First-principles data

Crystal	Space group	System	Functional	Remark	Longitudinal sound velocity vl (polycrystalline) [km s⁻¹]	Polycrystalline transverse sound velocity [km s⁻¹]	Debye temperature from elastic constants [K]	observed
4H-SiC	-	input structure: variant 1 in space group P63mc	vdW-DF-cx	-	12.20	7.724	1153	longitudinal speed of sound = 13.5 km/s (4H), Debye temperature = 1300 K (4H, 300 K); SiC (phase not stated): transverse speed of sound = 7.52 km/s (ceramic, 293 K, sintered)
rock-salt ScN	Fm-3m	on the lattice of HfN	PET-OMat-S (machine-learned potential)	-	9.577	5.939	860.0	unstrained ScN (Fm-3m): Debye temperature = 721 K
zinc-blende GaSb	-	lattice fixed to that of GaBi	GGA-PBEsol	-	3.610	2.303	238.1	GaSb (F-43m): Debye temperature = 269 K (from the low-temperature elastic constants, on a single crystal); unstrained GaSb (F-43m): longitudinal speed of sound = 4.3 km/s, transverse speed of sound = 2.52 km/s
PdAu3	Pm-3m	on the lattice of NiAu3	PET-OMat-S (machine-learned potential)	-	3.753	1.416	189.2	-
S1 Sn1	#225	lattice fixed to that of PbS	r²SCAN	-	4.111	2.469	272.2	unstrained S1 Sn1 (Pnma): longitudinal speed of sound = 3715 m/s (ultrasonic pulse echo), transverse speed of sound = 1701 m/s, or 1.701 km/s (ultrasonic pulse echo); unstrained S1 Sn1 (orthorhombic layer, Pnma): Debye temperature = 300 K (calorimetric, three-dimensional Debye fit over narrow temperature range)
Al1 Ge1 Na1	#216	-	MACE-MPA-0 (machine-learned potential)	-	4.605	2.431	290.0	-
BeCo	Pm-3m	-	GGA-PBE	-	7.424	4.293	689.8	-
O1 S1 Sn1	#198	-	optB88-vdW	doubtful	4.318	1.368	181.0	-